Within DFT (PBE), Ru$_4$Rh (I4/mmm) is found to have an electronic density of states near the Fermi level (within about 0.2 eV) of 1.087 states/eV per atom, a free-carrier plasma energy averaged over all directions of 8.244 eV, an intraband plasma energy for polarisation parallel to the basal plane of 8.720 eV, an intraband plasma frequency ω$_p$ (E ∥ c) of 7.199 eV, a direction-averaged ρλ of 4.724 10⁻¹⁶ Ω m² and a basal-plane ρλ of 4.201 10⁻¹⁶ Ω m².
rock-salt NbC was studied in PET-OMat-S (machine-learned potential), where its polycrystalline longitudinal elastic wave velocity v$_l$ equals 7.962 km/s, its v$_t$ (polycrystal) equals 4.434 km/s and its Debye temperature from elastic constants equals 652.6 K. Experimentally, NbC (Fm-3m) has a Debye temperature of 637 K (NaCl type, 298 K, diffraction, X-ray Debye-Waller factors).
Sc$_5$N$_4$P (C2/m) (-1.5% [010] uniaxial strain) was studied in LDA (VWN), where its electronic density of states near the Fermi level (within about 0.2 eV) equals 0.086 states/eV per atom.
Hf$_2$TiN$_3$ (I4/mmm) was studied in revTPSS, where its electronic density of states near the Fermi level (within about 0.2 eV) equals 0.335 states/eV per atom.
tetragonal HfNbO6Sr2 (P4/mmm) was studied in WC, where its electronic density of states near the Fermi level (within about 0.2 eV) equals 0.220 states/eV per atom.
Within DFT (PBE), zinc-blende GaAs (+1% [111] uniaxial strain) (remark: without LO-TO splitting) is found to have a maximum zone-center phonon frequency (no LO-TO splitting) of 256 1/cm. In experiments on unstrained GaAs (F-43m), the highest zone-centre phonon is 267.5 cm⁻¹ (zone-centre TO phonon).
Within MS2, wurtzite AlSb (biaxially strained by +0.75% in the (0001) plane) is found to have a hole effective mass (harmonic mean over directions) of 0.260 m0, an E(ε) − E(0) of 1.290 meV/atom and an average in-plane stress (tensile positive) of 0.947 GPa. As measured, unstrained AlSb (F-43m) has a hole mass of 0.4 m_e.
zircon (ZrSiO$_4$) (biaxially strained by +1.5% in the (100) plane) was studied in HSE06@PBE, where its calculated E$_g$ equals 6.71 eV. As measured, unstrained ZrSiO4 (body-centred tetragonal, I41/amd) has a band gap of 6.5 eV (approximate).
HgSO$_4$ (Pmn2$_1$) was studied in DFT (PBE), where its mass per unit volume equals 5.875 g/cm^3. Measurements on it find a density of 6.47 g/cm³.
ScInO$_3$ (R$\bar{3}$) was studied in SevenNet-0 (machine-learned potential), where its bulk modulus equals 160 GPa.
Within rigid-ion Morse (force field), BaSrZr$_2$O$_6$ (R3m) (remark: doubtful) is found to have a polycrystalline longitudinal elastic wave velocity v$_l$ of 7.447 km/s, a v$_t$ (polycrystal) of 4.232 km/s and a Debye temperature from elastic constants of 573.3 K.
Mg$_2$Cd$_3$Te$_5$ (R3m) (+2% [0001] uniaxial strain) was studied in DFT (PBEsol), where its mean atomic volume equals 34.2 Å³ per atom.
Within PBE+D3(BJ), tetragonal AgI (P4/nmm) (biaxially strained by -1.5% in the (001) plane) (remark: without LO-TO splitting) is found to have a maximum zone-center phonon frequency (no LO-TO splitting) of 128 1/cm. In the lab, AgI (P63mc) shows a highest zone-centre phonon of 112 cm⁻¹ (nanostructure, Raman scattering).
KAuO$_2$ (Cmcm) (+1% [001] uniaxial strain) was studied in DFT (PBE), where its longest K–neighbour distance in the first coordination sphere equals 2.923 angstrom and its ⟨ε$_⊥$⟩ equals -0.279 %.
Within DFT (PBE), Ba$_2$LaRuSe$_6$ (R$\bar{3}$) (under 1.5 GPa) is found to have a mean atomic volume of 28.8 Å³ per atom.
Within PET-OMat-S+D3(BJ) (machine-learned potential), SnMoS$_4$ (P$\bar{6}$m2) (+4.5% [0001] uniaxial strain) is found to have a wavenumber of the lowest-lying optical phonon at the Brillouin zone centre (negative if imaginary) of 21.11 1/cm.